DFT results

crystal & symmetry & case & theory & remark & result & expt. \\
\hline
GaInHf2 & P4/mmm & - & r²SCAN-L & - & calculated energy band gap 0.00 eV & - \\
Au2CuAg & Pmm2 & - & r²SCAN & - & electron-phonon interaction constant lambda 0.248; electron MFP at room temperature 22.73 nm & - \\
Sn5Ge4Si & Imm2 & - & N12 & - & ΔH_f 0.09 eV atom⁻¹ & - \\
Zn2SSe & P-4m2 & - & r²SCAN & - & ε(0) 9.0 & - \\
Zn5S4Te & R3m & - & PET-MAD-S 1.6 (machine-learned potential) & - & softest optical mode frequency at q = 0 (negative if unstable) 40.19 cm-1; average lattice thermal conductivity at room temperature 12.46 W m⁻¹ K⁻¹; phonon thermal conductivity κ_ph in the plane normal to c at room temperature 14.37 W m⁻¹ K⁻¹; κ_L,c(300 K) 8.627 W m⁻¹ K⁻¹; isotropic average of the lattice thermal conductivity tensor at room temperature in the absence of isotopic disorder 13.01 W m⁻¹ K⁻¹ & - \\
BaSc2Ag3 & P4/mmm & - & GGA-PBEsol & - & atomic volume 22.7 Å³/atom & - \\
high-pressure clinoenstatite (magnesium metasilicate) & C2/c & (001) in-plane biaxial strain of -2.25% & PET-OMat-S (machine-learned potential) & without LO-TO splitting & highest-frequency Γ mode without LO–TO splitting 1050 cm-1 & unstrained MgSiO3 (R-3): highest zone-centre phonon 802 cm⁻¹ (powder, 293 K, Raman spectroscopy) \\
Ni7Rh & Fm-3m & - & HSE & - & calculated energy band gap 0.00 eV & - \\
Ga5AlN6 & R3 & - & r²SCAN & - & mass per unit volume 5.651 g cm⁻³; mean nearest-neighbour (NN) spacing 1.923 Å; unit cell dimension a 5.497 Å; c 15.48 Å; avg. NN distance at the Ga site (4 neighbors) 1.951 Å & - \\
GaAlIn2S6 & P1 & - & r²SCAN & - & bulk modulus K 32 GPa & - \\
Mg2SrP2 & P-3m1 & uniaxially strained by +2.4% along [0001], zero transverse strain & HSE & - & calculated minimum direct band gap 2.785 eV & - \\
ZnCdO2 & I-42d & - & r²SCAN0+SOC & - & calculated minimum direct band gap 2.392 eV & - \\
AlNb4C2P & P-6m2 & - & TM & - & atomic volume 14.0 Å³/atom & - \\
MoRb3O3F3 & R3 & - & HSE & without LO-TO splitting & highest-frequency Γ mode without LO–TO splitting 937 cm-1 & - \\
NiV2 & Fmmm & (010) in-plane biaxial strain of -1% & r²SCAN & - & mean density of states in a window of roughly ±0.2 eV centred on E_F 0.968 states/eV per atom; average v_F 3.435 10⁵ m/s; total energy per atom referenced to zero strain 2.093 meV per atom; mean biaxial stress (tension positive) -3.030 GPa & - \\
BaAuIn2Ge & I4mm & on the lattice of BaAuAl2Ge & r²SCAN & - & e-ph resistivity at room temperature (I ∥ ab) 12.87 micro-ohm cm; ρ_c (phonon-limited, 300 K) 50.09 micro-ohm cm; electron-phonon interaction constant lambda 0.299; electron MFP at room temperature 14.20 nm & - \\